Computed values

Q: What does HSEsol give for Mg2TeS (I-42d)?
A: The calculated least direct gap is 3.32 eV, the density is 3.18 g/cm³ and the energy above competing phases is 58 meV/atom.

Q: What does HSEsol give for trigonal CsInSn2Te6 (#162)?
A: The calculated least direct gap is 0.81 eV, the density is 5.00 g/cm³ and the energy above competing phases is 71 meV/atom.

Q: What does DFT-HSE06 give for tetragonal lutetium oxyselenide (#139)?
A: The calculated least direct gap is 3.26 eV.

Task: estimate the DFT-HSE06 result for BaGa2Te4 (I422).
Answer: calculated least direct gap 1.58 eV

Q: What does r2SCAN+rVV10 give for tetragonal CsOsTeO6 (#91)?
A: The calculated least direct gap is 0.80 eV.

Q: What does DFT-HSE06 give for K2NiPt2Se4 (Fmmm)?
A: The calculated least direct gap is 1.55 eV.

Task: estimate the DFT-PBE result for orthorhombic Ca3B2N8 (#65).
Answer: calculated least direct gap 0.18 eV

Task: estimate the DFT-r2SCAN result for orthorhombic Li4Mn2AgSb3 (#44).
Answer: calculated least direct gap 0.89 eV

Q: What does r2SCAN+U give for rhombohedral Ba2CoTaO6 (#160)?
A: The calculated least direct gap is 2.81 eV.

Q: What does r2SCAN+U give for triclinic Na3Mn2O5 (#2)?
A: The calculated least direct gap is 1.26 eV.

Task: estimate the DFT-HSE06 result for cubic BeHfF6 (#225).
Answer: calculated least direct gap 9.72 eV

Q: What does DFT-HSE06 give for monoclinic KNaCdTe2 (#10)?
A: The calculated least direct gap is 2.02 eV.

Task: estimate the r2SCAN+rVV10 result for tetragonal CdFe2Se4 (#82).
Answer: calculated least direct gap 1.20 eV

Q: What does DFT-HSE06 give for beta-tellurium(I) iodide?
A: The calculated least direct gap is 1.62 eV.
Experimentally, TeI (α, P-1) has an optical gap of 1.0 eV (powder, diffuse reflectance).

Task: estimate the r2SCAN+rVV10 result for monoclinic divanadium pentoxide (#12).
Answer: calculated least direct gap 2.71 eV
When V2O5 (Pmmn) is measured, the smallest direct gap is 2.3 eV (powder, diffuse reflectance).

Task: estimate the DFT-HSE06 result for IrSeI (C2/m).
Answer: calculated least direct gap 1.71 eV